Calculated properties

Formula	Symmetry	System	Theory	Remark	Energy of formation [eV/atom]	measured
YSc₂Al₂N₅	I4mm	-	PBEsol	-	-1.5	-
BaMgTi₂O₆	Pmm2	-	PBE	-	-3.0	-
Al₂AsSb	R3m	-	PET-OMat-S (machine-learned potential)	-	-0.3	-
InAl₂P₂As	P3m1	-	optB88-vdW	-	-0.5	-
SnZn₄S₅	R3m	-	PBE	-	-0.7	-
Nb₃MoCo₁₂	P4/mmm	-	r²SCAN	doubtful: it includes the strain energy of another functional's geometry	0.0	-
Hg2Bi	Fd-3m	-	PET-OMat-S (machine-learned potential)	-	0.2	-
SiGe	I4̄m2	-	PET-OMat-S (machine-learned potential)	-	0.3	-
L12-ordered CuAu₃	-	-	SevenNet-l3i5 (machine-learned potential)	-	0.0	CuAu3 (phase not stated): formation enthalpy = -16.1 kJ/mol (298 K)
Co₂Pd	P4/mmm	-	WC	doubtful: it includes the strain energy of another functional's geometry	0.9	-
Ga₂NI	P6̄m2	-	LDA	-	-0.2	-
FeNi₃	Cmmm	-	PBEsol	-	0.0	-
GeSb2S4	R3m	-	optB88-vdW	-	-0.4	-
magnesium silicon nitride	R3m	-	PET-MAD-S 1.6 (machine-learned potential)	-	-1.0	-
Nb3AsP2	Cm	Cm order with 42% unlike pairs	PBE	-	-0.9	-
tin diselenide	Fd3̄m	-	PBEsol+SOC	doubtful: it includes the strain energy of another functional's geometry	-0.3	SnSe2 (P-3m1): formation enthalpy = -120 kJ/mol (298 K, thermochemical tables)
TaSbCl	P3m1	-	PBE+D3(BJ)	-	-0.4	-
magnesium fluoride	Imma	C2/m before relaxation	PET-MAD-S 1.6 (machine-learned potential)	-	-3.7	MgF2 (rutile, P42/mnm): formation enthalpy = -3.883 eV/atom
Eu₆Pt₁₃Al₄	Im3̄m	-	PBE+U	-	-0.9	-
GeSnSSe	P4/mmm	-	PET-MAD-S 1.6 (machine-learned potential)	-	-0.3	-
AuSn	Pm3̄m	-	MACE-MPA-0 (machine-learned potential)	-	-0.1	AuSn (hexagonal, P63/mmc): formation enthalpy = -30.5 kJ/mol (298 K)
NaBa₂LaTi₄O₁₂	P4/mmm	-	SevenNet-0 (machine-learned potential)	-	-3.1	-
SrPbNb2O6	P4/mmm	-	MACE-MPA-0 (machine-learned potential)	-	-2.5	-
half-Heusler LiMgBi	-	-	LDA	-	-0.5	-
MoReS₃Se	Pm	-	r2SCAN+D3(BJ)	-	-0.7	-
Tm2Fe3RuGe4	P-4m2	-	PBE	-	-0.5	-
Co₃NiGe₂	Pm	-	MACE-MPA-0 (machine-learned potential)	-	-0.2	-
ZrSi3C2Ge2	R3m	-	rev-vdW-DF2	-	0.1	-
Ga2ScB3P6	P3m1	-	rev-vdW-DF2	-	0.0	-
Ca₅CdO₆	Cm	-	PBE+D3(BJ)	doubtful: it includes the strain energy of another functional's geometry	-2.7	-
ScGa2AlO6	Cm	-	LDA	-	-2.9	-
Li₇NbAs₄	C2/c	-	rSCAN	doubtful: it includes the strain energy of another functional's geometry	-0.8	-